First-principles data

- Mg2Zn3S2Te3 in R3m, -3% uniaxial strain along [1-100], other dimensions held: DFT (r2SCAN) hole conductivity effective mass (directional harmonic mean) 0.323 m_0, strain energy E_s 6.874 meV atom⁻¹, stress along the uniaxial loading direction (positive for tension) -2.741 GPa
- ordered Ge₁.₅Si₀.₅C₃ in No. 160: vdW-DF-cx average DOS within approximately ±0.2 eV of the Fermi level 0.135 states/eV per atom
- AlAs₄GaInSc in No. 6, P = 2 GPa: AM05 hole conductivity effective mass (directional harmonic mean) 0.161 m_0
- TaIrCuIn in F-43m: RPA@r2SCAN E_form -0.26 eV atom⁻¹
- Co₂CuPt in No. 99: PET-OMat-S (machine-learned potential) bulk modulus B_0 185 GPa
- ordered PtSi₀.₂₅Ge₀.₇₅ in No. 6, under biaxial strain of -1% in the (100) plane: MACE-MPA-0 (machine-learned potential) mean atomic volume 16.2 Å^3/atom
- AlMoW₆ in No. 123: hybrid DFT (HSE06) calculated E_gap 0.00 eV
- AgCu₂ in No. 63: MACE-MPA-0 (machine-learned potential) E_form 0.09 eV atom⁻¹
- scheelite-type YVO4 in I41/a, at 1.5 GPa: DFT-PBEsol calculated minimum direct band gap 2.716 eV; vs observed: YVO4 (I41/amd) at ambient pressure: optical gap = 3.7 eV (powder, 295 K, inflection point of the photoluminescence excitation edge)
- CFeMn₂Zn in No. 123: SCAN net magnetic moment μ 1.68 μB/atom
- ordered HfSi₀.₅Ge₀.₅O₄ in No. 65: DD-RSH-CAM calculated E_gap 4.60 eV
- ordered Cs₀.₅Li₀.₅In₂Bi in No. 156: DFT (r2SCAN) D_calc 6.199 g/cm3, average nearest-neighbor distance ⟨d_NN⟩ 3.081 Å, a 5.359 Å, cell length c 10.96 Å, average distance from the In site to its first coordination shell 3.349 Å
- CdGe₂PdPt in No. 119: HSE12 calculated E_gap 0.00 eV
- PtTe2 in P-3m1: rev-vdW-DF2 mean atomic volume 25.1 Å^3/atom; vs observed: volume = 24.43 Å³/atom (diffraction)
- CGaV₃ in No. 221, in the Ti₃GaC lattice: TPSS net magnetic moment μ 0.51 μB/atom
- Co₅NbW₄ in No. 123: BLYP mean atomic volume 14.0 Å^3/atom